Calculated properties

Crystal	Space group	Functional	Volume per atom [Å³/atom]	experiment
cubic Li6NBr3	Fm-3m	DFT (LDA)	16.6	volume = 17.59 Å³/atom (diffraction)